{"compound": "trigonal ZnHgCdS3", "space_group": "P3m1", "method": "DFT (r2SCAN)", "bulk modulus B [GPa]": 64}
{"compound": "TiSe2", "system": "2D sheet, +3% biaxial strain in its plane", "method": "GFN1-xTB (tight binding)", "remark": "without LO-TO splitting", "ω_max(Γ) [1/cm]": 213}
{"compound": "hexagonal CdS", "space_group": "P6_3mc", "observed": "CdS (F-43m): band gap 2.5 eV", "method": "HSE06@PBE", "calculated band gap [eV]": 1.92}
{"compound": "monoclinic CoCl2", "space_group": "C2/m", "method": "rev-vdW-DF2", "remark": "not the ground state", "magnetization M [μB per atom]": 0.00}
{"compound": "tetragonal GeSc2Se2Te2", "space_group": "I-4m2", "system": "+2.25% uniaxial strain along [100]", "method": "DFT (PBE)", "calculated band gap [eV]": 0.23}
{"compound": "ilmenite-type MgGeO3", "space_group": "R-3", "observed": "longitudinal speed of sound 7.97 km/s (ilmenite structure, polycrystal), transverse speed of sound 4.21 km/s (ilmenite structure, polycrystal)", "method": "DFT (PBE)", "second-order elastic constant C33 [GPa]": 275.8, "second-order elastic constant C44 [GPa]": 76.03, "VRH Poisson's ratio": 0.263, "longitudinal wave speed c_L in a polycrystal [km/s]": 7.753, "polycrystalline transverse sound velocity [km/s]": 4.397, "Debye characteristic temperature from elastic data [K]": 673.5}
{"compound": "trigonal Cu3NiPt2", "space_group": "P-3m1", "method": "DFT-LDA", "calculated band gap [eV]": 0.00}
{"compound": "cubic CdAuMg2", "space_group": "Fm-3m", "method": "DFT (PBE)", "density of states within about 0.2 eV of the Fermi energy [states/eV per atom]": 0.283, "Fermi velocity averaged over the Fermi surface [10⁵ m/s]": 12.82}
{"compound": "rhombohedral NiGeSTe", "space_group": "R3m", "method": "PET-OMat-S (machine-learned potential)", "mean atomic volume [Å³/atom]": 19.0}
{"compound": "tetragonal ordered InP0.5Sb0.5", "space_group": "P-4m2", "method": "DFT (r2SCAN)", "lowest optical-branch frequency at the BZ center (negative for an imaginary mode) [1/cm]": 52.16}
{"compound": "tetragonal ordered CdSe0.5Te0.5", "space_group": "P-4m2", "method": "SCAN", "remark": "doubtful: it includes the strain energy of another functional's geometry", "formation energy from the elements [eV/atom]": -0.57}
{"compound": "monoclinic In2GeSiO7", "space_group": "C2/m", "system": "C2/m order with 100% unlike pairs", "method": "DFT (r2SCAN)", "crystal density [g cm⁻³]": 5.343, "average nearest-neighbour interatomic distance [Å]": 1.762, "lattice parameter along the a axis [Å]": 10.49, "unit-cell parameter b [Å]": 8.756, "c-axis length [Å]": 6.655, "lattice parameter β (conventional cell) [deg]": 115.9}